Calculated properties

[PBEsol+DMFT] Co6SiGe2 (P-62m), gallium incorporated on the germanium sublattice (Ga_{Ge}), 1 in 6: maximum dynamically screened moment of a d shell in the paramagnetic state = 0.552 μB, largest instantaneous d-shell moment m_inst = 1.487 μB
[r2SCAN] GaBa5 (P4/mmm), (110) slab, 5.8 Å film: average nearest-neighbor distance = 3.836 angstrom, height difference between the highest and lowest nuclei in the film = 3.204 angstrom, minimum interatomic distance = 3.303 angstrom
[r2SCAN] Ag7Al (P-1), neutral B interstitial, 24-atom cell: DOS within ~0.4 eV of EF = 0.246 states/eV per atom
[rSCAN] ordered In0.75Al0.25N (P3m1), tin incorporated on the aluminum sublattice (Sn_{Al}) (site 2 of 2), 25% Sn (remark: doubtful): total magnetization of the cell = 0.086 μB, maximum spin magnetic moment on a single atom = 0.024 μB
[r2SCAN] AlIn5P2As4 (P3m1), titanium incorporated on the indium sublattice (Ti_{In}) (site 2 of 5), 5% Ti: total magnetization of the cell = 1 μB, maximum spin magnetic moment on a single atom = 0.816 μB
[r2SCAN] Sn7Ni5 (I4mm), bismuth incorporated on the tin sublattice (Bi_{Sn}) (site 3 of 3), 1 in 21: lattice constant a = 8.364 angstrom, cell parameter along the c axis = 6.297 angstrom, mean dopant–neighbour distance over the 5 closest atoms = 2.772 angstrom, relative change in volume per atom = 1.070 %
[PBEsol] PtIrBa6 (R-3), (11-20) slab, 11.4 Å film: surface energy = 0.5 J m-2
[v2-sregTM] rh-indium sesquioxide, arsenic incorporated on the oxygen sublattice (As_{O}), 1 in 24: total magnetization of the cell = 1.05 μB, maximum spin magnetic moment on a single atom = 0.316 μB
[PBEsol] In2MgSr3 (P4/mmm): bulk modulus K = 27 GPa
[rVV10] HfTl2Se3 (P21/m), isolated sheet, 2 layers: reciprocal of the direction-averaged inverse hole effective mass = 0.492 m_e
[MS1] Ag2ThBa2Se5 (C2/m), (010) slab, 4.3 Å film: ionisation energy = 4.9 eV
[r2SCAN] Co3PdNi3 (R3), neutral Pd vacancy, 28-atom cell, from the pure elements: formation enthalpy = 1.6 eV
[HSE03] In2GaAlS6 (C2/c), (010) surface, 7.8 Å film: conduction band minimum below the vacuum level = 4.7 eV
[PBEsol] ordered ZnS0.25Te0.75 (R3m): computed widest DOS gap near the Fermi level EF = 0.447 eV, computed energy gap between occupied and unoccupied states = 0.447 eV
[r2SCAN] Ni2La3Ge2 (Immm), (100) slab, 4.3 Å film: work function φ = 3.2 eV
[r2SCAN] CdPb2O2I2 (C2/m), isolated sheet, 1 layer: computed band gap Eg = 3.0 eV
[HSE06] PdNa2H6 (Fm-3m), (111) slab, 8.3 Å film: surface energy = 0.2 J m-2
[LDA] hexagonal chromium disilicide, tin incorporated on the silicon sublattice (Sn_{Si}), 1 in 18: computed widest DOS gap near the Fermi level EF = 0.213 eV, computed energy gap between occupied and unoccupied states = 0.213 eV [observed: undoped CrSi2 (P6222): band gap 0.35 eV]
[HSE06] Ag2Co2Ru5Nb3 (Pm), neutral silver-on-ruthenium antisite defect (Ag_{Ru}) (next to 2 Co, 4 Nb and 6 Ru), 24-atom cell, from the pure elements (remark: doubtful: it includes the strain energy of another functional's geometry): formation enthalpy = 1.6 eV
[WC] Sr3NiAg (C2/m), (110) surface, 12.0 Å film: work function φ = 1.5 eV
[PBEsol] GaHf5Sb3 (P63/mcm), tin incorporated on the antimony sublattice (Sn_{Sb}), 1 in 12: substitution energy = 0.0 eV
[SevenNet-l3i5 (machine-learned potential)] W4Lu3YN12 (C2): formation energy from the elements = -1.1 eV/atom
[HSE06] KHBrI (Pm): computed widest DOS gap near the Fermi level EF = 4.791 eV, computed energy gap between occupied and unoccupied states = 4.791 eV
[r2SCAN] GaAlGe2O7 (Cc): mean separation ⟨d⟩ between aluminum and its 5 closest neighbors = 1.843 angstrom, mean separation ⟨d⟩ between gallium and its 5 closest neighbors = 1.923 angstrom